Simulation summary

We ran r2SCAN+rVV10 on cubic CsAuCl3 (Pm-3m) and found that its volume is 26.6 Å^3/atom. As measured, CsAuCl3 (Fm-3m) has a volume of 28.61 Å³/atom (diffraction).

We ran DFT (r2SCAN) on hexagonal Ta2CAs (P63/mmc) and found that its volume is 14.2 Å^3/atom.

We ran r2SCAN+D4 on orthorhombic mercury(II) iodide (Pmn21) and found that its density is 6.16 g/cm³ and its energy above the convex hull of competing phases is 14 meV atom⁻¹. Experiment gives HgI2 (α (red, tetragonal), P42/nmc) a density of 6.3 g/cm³.

When KAl(CO3)2 (R-3m) (no spin) is calculated with DFT (r2SCAN), the density is 2.77 g/cm³ and the E_coh per atom is 5.73 eV/atom.

When Li2MgS2 (P63mc) is calculated with r2SCANh, the calculated smallest valence-to-conduction band separation at the same k-point is 4.77 eV, the density is 1.81 g/cm³ and the energy above the convex hull of competing phases is 31 meV atom⁻¹.

When rhombohedral NaAlSiO4 (R3) (without spin polarization) is calculated with r2SCAN+U, the volume is 13.3 Å^3/atom. Experiment gives NaAlSiO4 (P32) a volume of 13.44 Å³/atom (300 K, diffraction).

When Eu2SiO4 (C2221) is calculated with DFT (r2SCAN), the calculated smallest valence-to-conduction band separation at the same k-point is 0.18 eV. When Eu2SiO4 (P21/c) is measured, the band gap is 2.5 eV (295 K, optical absorption edge).

We ran DFT (r2SCAN) on cubic magnesium azide (Fd-3m) and found that its net magnetic moment μ is 0.00 Bohr magnetons per atom.

When PbLu2O4 (Cmcm) is calculated with DFT (r2SCAN), the volume is 14.5 Å^3/atom.

We ran DFT (r2SCAN) on hexagonal LiBaAs (P-6m2) and found that its high-frequency dielectric constant ε∞ (r2SCAN) is 8.09.

We ran hybrid DFT (HSE06) on trigonal Ge2As4Te3 (P-3m1) and found that its Eg^HSE06 is 0.20 eV.

We ran DFT (r2SCAN) on orthorhombic protactinium(V) oxide (Cmmm) and found that its volume is 18.6 Å^3/atom.

We ran r2SCAN+U on trigonal nickel(II) oxide (P-3m1) and found that its calculated band gap is 3.40 eV. When NiO (phase not stated) is measured, the band gap is 3.6 eV (most typical of reported values).

When CsTl2I2Cl (I4/mmm) is calculated with r2SCAN+rVV10, the formation energy is -1.22 eV/atom.

When tetragonal KPt4B4 (I4/m) is calculated with DFT (r2SCAN), the net magnetic moment μ is 0.00 Bohr magnetons per atom.

When Sr2ZnWO6 (C2/m) is calculated with DFT (r2SCAN), the volume is 12.5 Å^3/atom. Measurements on Sr2ZnWO6 (Fm-3m) find a volume of 12.59 Å³/atom (diffraction).